V3AsN (Cmcm): theory against experiment

Debye temperature: calculated: r2SCAN 504 K | lab: 364 K (polycrystal, calorimetric, T^3 term of low-temperature heat capacity)
Band gap: calculated: r2SCAN 0.00 eV; PBEsol+DMFT 0.00 eV; PBEsol 0.00 eV; HSE06 0.00 eV; PBE 0.00 eV; vdW-DF3-opt1 0.00 eV; HSEsol 0.00 eV; r2SCANh 0.00 eV; r2SCAN+D3(BJ)-ATM 0.00 eV; r2SCAN+rVV10 0.00 eV | lab: 0 eV (filled Re3B type, a metal, no gap)